Crystal  Space group  System  Functional  Remark  Result  measured
Ti₂LaKO₆  No. 123  +2.4% shear strain between [100] and [001]  PBEsol  -  mean electron effective mass 0.60 electron masses  -
InAl₂Ga₃Sb₆  No. 8  -  PBEsol  -  shortest distance from In to its first shell of neighbours 2.961 Å; longest distance from In to its first shell of neighbours 3.303 Å  -
Re₃Al  No. 225  -  PET-MAD-S 1.6 (machine-learned potential)  -  longitudinal speed of sound in a polycrystal 4.657 km/s; transverse speed of sound in a polycrystal 1.893 km/s; elastic Debye temperature 262.1 K  -
Co3Cu3Ni2  Pmm2  -  PBEsol  -  density of states within about 0.2 eV of the Fermi level 1.177 states/eV per atom; spin polarisation near the Fermi level -69.66 %; largest spin moment on one atom 1.597 μB  -
beta-GaS  No. 194  +2% biaxial strain in the (0001) plane  PBE+D3(BJ)  -  volume 22.4 Å³ per atom  unstrained GaS (P63/mmc): volume 21.57 Å³/atom (diffraction)
SnGe₂Sb₂S₆  No. 160  -  optB88-vdW  doubtful: the reference from which the result counts may be unsound  formation energy -0.38 eV per atom  -
diamond-cubic Ge  Fd-3m  -  GFN1-xTB (tight binding)  without LO-TO splitting  highest zone-center phonon frequency 228 cm⁻¹  highest zone-centre phonon 300.5 cm⁻¹ (diamond cubic, 300 K, micro-Raman spectroscopy)
Mo₂SSeTe₂  No. 156  -  LDA  doubtful: it includes the strain energy of another functional's geometry  formation energy -0.55 eV per atom  -